Calculated properties

Calculations on TiPbGe₂O₇ (C2, No. 5) with r2SCAN meta-GGA yield a volume of 12.9 Å3/atom.
With HSE06 hybrid DFT, we obtain for intermetallic RhNiCu₃Al₅ (P4mm, No. 99) a volume of 12.9 Å3/atom.
When C10H8I2N2Pt (C2/c) at ambient pressure is measured, the volume is 13.24 Å³/atom (295 K, diffraction). With r2SCAN+D3(BJ)-ATM, we obtain for C₁₀H₈I₂N₂Pt (C2/c, No. 15) (under 2 GPa) a volume of 11.6 Å3/atom.
With r2SCAN+D3(BJ), we obtain for ScSiS₃ (R-3, No. 148) a volume of 21.0 Å3/atom.
Calculations on the francium zinc cadmium arsenide Fr₂ZnCdAs₂ (P-6m2, No. 187) ((0001) in-plane biaxial strain of +1.5%) with r2SCAN+D4+SOC yield a volume of 34.5 Å3/atom.
As measured, TiPdGe (P-62m) has a volume of 15.52 Å³/atom (293 K, diffraction). With SevenNet-0 (machine-learned potential), we obtain for the titanium palladium germanide TiPdGe (P-6m2, No. 187) a volume of 15.3 Å3/atom.
Experimentally, unstrained Nb2O5 (C2/m) has a volume of 14.64 Å³/atom (diffraction). With HSE06 hybrid DFT, we obtain for R-Nb₂O₅ ((010) in-plane biaxial strain of -2%) a volume of 13.5 Å3/atom.
Calculations on Ti₃SiB (Cmcm, No. 63) with r2SCAN meta-GGA yield a volume of 14.2 Å3/atom.